DFT results

According to r2SCAN, rhombohedral Ta3C2Sb2 (space group R-3m) has a ΔE_f of -0.41 eV per atom.
According to evGW0, orthorhombic CdLi2SiSe4 (space group Pmn2_1) has a theoretical energy gap of 3.84 eV.
According to HSE06, Zn2FeInO5 (space group P63/mmc) has a largest atomic magnetic moment of 3.85 μ_B, a saturation magnetisation μ_0M_s of 0.00 T and an energy of the lowest non-ferromagnetic order relative to the ferromagnetic state of -195 meV per magnetic atom.
Experiment gives FeCr2O4 (Fd-3m) a saturation moment per atom of 0.1143 μB (powder). According to r2SCAN+U, FeCr2O4 (space group Cmcm) has a largest atomic magnetic moment of 3.46 μ_B, a saturation magnetisation μ_0M_s of 0.00 T and an energy of the lowest non-ferromagnetic order relative to the ferromagnetic state of -29 meV per magnetic atom.
According to r2SCAN+U, orthorhombic TaCu7LaBa16Te7O48 (space group Cmmm) has a bulk modulus K of 121 GPa.
According to r2SCAN+rVV10, the (100) surface of La3NTe3 (space group Pnma) has a surface energy of 0.38 J/m^2.
According to HSE06, tetragonal BeCuAgSiTe4 (space group I-4) has a theoretical E_g^dir of 2.08 eV, a theoretical band gap with SOC of 1.64 eV, a theoretical density of 5.61 g/cc and an energy above the lowest-energy combination of other phases of -3 meV atom⁻¹.
According to r2SCAN, trigonal Hf4Sm3RbSb2Te2O24 (space group P-3) has a bulk modulus K of 92 GPa.
At the r2SCAN level, orthorhombic Hf6Sc4RbCsN12 (space group Pmma) shows a bulk modulus K of 174 GPa.
At the r2SCAN+rVV10 level, orthorhombic Mg17Sb4Te11 (space group Imm2) shows a theoretical density of 3.70 g/cc, an energy above the lowest-energy combination of other phases of 40 meV atom⁻¹ and an energy of cohesion of 3.00 eV per atom.
According to r2SCAN+rVV10, monoclinic (NH4)2Cd(NH3)2(C2O4)Cl2 (space group P2/c) has a theoretical density of 2.24 g/cc, an energy above the lowest-energy combination of other phases of 26 meV atom⁻¹ and an energy of cohesion of 3.84 eV per atom.
According to G0W0 from r2SCAN, PbSb2O6-type strontium metaantimonate (space group P-31m) (start: r²SCAN) has a smallest direct quasiparticle gap from G0W0 on top of r2SCAN of 5.95 eV and an offset of the smallest direct gap above the band gap in G0W0 starting from r2SCAN of 0.27 eV.